{"formula": "FeMo2B", "sg": "No. 63", "xc": "PBE", "total magnetic moment per atom [Bohr magnetons per atom]": 0.00}
{"formula": "CdNaRbTe2", "sg": "No. 156", "xc": "HSEsol", "total magnetic moment per atom [Bohr magnetons per atom]": 0.00}
{"formula": "BeSiO3", "sg": "No. 122", "xc": "HSE06", "total magnetic moment per atom [Bohr magnetons per atom]": 0.00}
{"formula": "EuNiIn2", "sg": "Cmcm", "xc": "r2SCAN", "total magnetic moment per atom [Bohr magnetons per atom]": 1.77}
{"formula": "AuPdKCs2", "sg": "No. 194", "xc": "PBE", "total magnetic moment per atom [Bohr magnetons per atom]": 0.00}
{"formula": "α-Ti3Na2Cl8", "xc": "r2SCAN+U+rVV10", "remark": "the magnetic order is undecided", "total magnetic moment per atom [Bohr magnetons per atom]": 0.15}
{"formula": "MnCoP", "sg": "P4/nmm", "xc": "r2SCAN+rVV10", "total magnetic moment per atom [Bohr magnetons per atom]": 0.00, "experiment": "MnCoP (Pnma): saturation moment per atom 1.01 μB (powder, magnetization)"}
{"formula": "Be5Mn", "sg": "No. 216", "xc": "r2SCAN", "total magnetic moment per atom [Bohr magnetons per atom]": 0.51}